Calculated properties

Within PBE, BaAg₂Ga [R3̄m] is found to have a V/N of 27.4 Å^3/atom.
A nanosheet of NbW₂S₅Se (+3% uniaxial strain along a shortest lattice vector) was studied in PBEsol, where its density of electronic states g(E) within roughly 0.2 eV on either side of the Fermi level equals 0.328 states/eV per atom.
ordered Cd₀.₅Zn₀.₅O [P4̄m2] (+1.5% uniaxial strain along [100]) was studied in LDA, where its strain energy Es equals 0.696 meV/atom and its σ (uniaxial, tension positive) equals 1.170 GPa.
Within PBEsol, ZrTaW2N4 [R-3m] is found to have a V/N of 10.5 Å^3/atom.
SnGe₄SiN₈ [Pm] (-1.6% uniaxial strain along [100]) was studied in MACE-MPA-0+D3(BJ) (machine-learned potential), where its strain energy Es equals 1.277 meV/atom and its σ (uniaxial, tension positive) equals -2.015 GPa.
Within MACE-MPA-0 (machine-learned potential), Bi₃Sb₅ [R3m] is found to have a V/N of 34.2 Å^3/atom.
PbCaTi₂O₆ [P4/mmm] was studied in LDA (VWN), where its calculated direct band gap equals 2.035 eV.
Within SevenNet-l3i5 (machine-learned potential), NbHf₃O₈ [C222] is found to have an isotropic shear modulus μ (Hill approximation) of 33.08 GPa, a Hill-averaged Young's modulus of 93.51 GPa, a VRH Poisson's ratio of 0.413, a polycrystalline longitudinal sound velocity of 5.493 km/s, a transverse wave speed cT in a polycrystalline solid of 2.112 km/s and a Debye characteristic temperature from elastic data of 295.1 K.
Within PBE, LiBaAs [P-6m2] (+1.2% biaxial strain in the (0001) plane) is found to have a V/N of 28.2 Å^3/atom.
In₃GaP₂As₂ [P4̄m2] (+3% shear strain between [100] and [001]) was studied in HSE06 (remark: doubtful: the step to a band edge, which was taken from another method's bands, may not hold here), where its calculated direct band gap equals 0.497 eV.
Cu₃Mn [Pmmm] (+3% biaxial strain in the (001) plane) was studied in PBEsol, where its density of electronic states g(E) within roughly 0.4 eV on either side of the Fermi level equals 0.592 states/eV per atom, its maximum local spin moment equals 3.442 μB and its mean in-plane stress σ∥ (positive = tensile) equals 7.238 GPa.
Within PBE, InGaAsSb [Pm] is found to have an a-axis length of 7.585 angstrom, a unit-cell parameter b of 4.380 angstrom, a c-axis length of 7.601 angstrom, a crystal density of 5.315 g/cm³, an avg. NN distance rNN of 2.619 angstrom and a ∠(a, c) of the conventional cell of 109.4 °.
NiSb2 [Pnnm] (-0.8% biaxial strain in the (010) plane) was studied in r²SCAN, where its a-axis length equals 5.169 angstrom, its unit-cell parameter b equals 6.335 angstrom, its c-axis length equals 3.826 angstrom, its crystal density equals 8.011 g/cm³, its avg. NN distance rNN equals 2.537 angstrom and its minimum distance from Sb to its nearest neighbors equals 2.537 angstrom. Experiment gives NiSb2 (Pnnm) a = 5.17, b = 6.31, c = 3.83 Å (on the paper's own axes). Experiment gives unstrained NiSb2 (nisbite, Pnnm) a density of 8 g/cm³ (calculated from X-ray cell).
TiCo₆Ge₆ [P6/mmm] (+2% biaxial strain in the (11-20) plane, other dimensions held) was studied in PBE, where its calculated Eg equals 0.00 eV.
Ga₃PAsSb [Imm2] was studied in PET-MAD-S 1.6 (machine-learned potential), where its ΔEf equals -0.35 eV atom⁻¹.
CdNiTe2 [R-3m] was studied in PBE, where its density of electronic states g(E) within roughly 0.2 eV on either side of the Fermi level equals 0.538 states/eV per atom and its ⟨vF⟩ equals 6.129 10⁵ m/s.